At the r2SCAN meta-GGA level, orthorhombic Ta2Mo2CoIrRh2 (space group Pmmm) (superlattice with 1/1 periodicity) shows a heat of formation of -0.27 eV/atom.

According to HSE06 hybrid DFT, Ca2ZrSiO6 (space group P4/mmm) (1 + 1 superlattice) has a heat of formation of -3.00 eV/atom.

According to DFT (PBEsol), hexagonal Ag2B (space group P63/mmc) has a heat of formation of 0.70 eV/atom.

At the DFT (PBEsol) level, monoclinic Ni3Pd3Sn2 (space group P21/m) (superlattice with 2/2 periodicity) shows a heat of formation of -0.33 eV/atom.

According to DFT (PBEsol), cubic PdGa (space group Pm-3m) has a heat of formation of -0.61 eV/atom. In experiments on PdGa (P213), the formation enthalpy is -143 kJ/mol, or -0.742 eV per atom (give or take 0.024, by high-temperature direct synthesis calorimetry).

At the AM05 level, tetragonal ScHfN2 (space group P4/mmm) (remark: doubtful: it includes the strain energy of another functional's geometry) shows a heat of formation of -1.99 eV/atom.

According to DFT (PBEsol), tetragonal Ta4MnP (space group P4/mcc) has a heat of formation of -0.40 eV/atom.

According to SevenNet-0 (machine-learned potential), tetragonal In2Ga2P2AsSb (space group P-4) (superlattice with 2/2 periodicity) has a heat of formation of -0.23 eV/atom.

At the DFT (PBEsol) level, cubic Ru2SiGe (space group Fm-3m) (superlattice with 1/1 periodicity) shows a heat of formation of -0.49 eV/atom.

According to PET-MAD-S 1.6 (machine-learned potential), orthorhombic VPdPt (space group Pmmm) (superlattice with 1/1 periodicity) has a heat of formation of -0.44 eV/atom.

At the rMS-RPBEl level, orthorhombic BeCu2SiSe2S2 (space group Amm2) (superlattice with 1/1 periodicity) (remark: doubtful: it includes the strain energy of another functional's geometry) shows a heat of formation of -0.35 eV/atom.

At the PET-OMat-S (machine-learned potential) level, ζ-Ta4C3 (space group R-3m) shows a heat of formation of -0.67 eV/atom.

At the mBEEF level, Cr3Fe3N2 (space group P312) (2 + 2 superlattice) (remark: doubtful: it includes the strain energy of another functional's geometry) shows a heat of formation of 0.05 eV/atom.

At the LAK level, tetragonal Ti6TlInN2 (space group P4/mmm) (superlattice with 1/1 periodicity) (remark: doubtful: it includes the strain energy of another functional's geometry) shows a heat of formation of -0.74 eV/atom.

According to LAK, CuAl2-type Ta2Ni (space group I4/mcm) has a heat of formation of -0.22 eV/atom.

According to HSE06 hybrid DFT, tetragonal LaAlY2Ag4 (space group P4/mmm) (superlattice with 1/1 periodicity) (remark: doubtful: it includes the strain energy of another functional's geometry) has a heat of formation of -0.21 eV/atom.

According to DFT (PBEsol), monoclinic Co2CuPtNi2Si6 (space group Pc) (superlattice with 2/2 periodicity) has a heat of formation of -0.38 eV/atom.

According to SevenNet-0 (machine-learned potential), tetragonal Y2CuInC (space group P4/mmm) has a heat of formation of -0.28 eV/atom.

At the DFT (PBEsol) level, cubic YLa3O (space group Pm-3m) shows a heat of formation of -1.19 eV/atom.

According to MS2, CsAg2IBrCl (space group Amm2) (1 + 1 superlattice) (remark: doubtful: it includes the strain energy of another functional's geometry) has a heat of formation of -0.88 eV/atom.

According to OFR2, tetragonal Nb5Pd (space group P4/mmm) has a heat of formation of -0.08 eV/atom.

According to r2SCAN meta-GGA, monoclinic Sr2MgZnP2F2 (space group P21/m) (superlattice with 2/2 periodicity) has a heat of formation of -2.21 eV/atom.

According to HSE06 hybrid DFT, triclinic BaSr2TeSeS (space group P1) (superlattice with 1/1 periodicity) has a heat of formation of -2.15 eV/atom.

According to r2SCAN meta-GGA, monoclinic AuIn2Sn2Sb (space group P2/c) (superlattice with 2/2 periodicity) has a heat of formation of -0.02 eV/atom.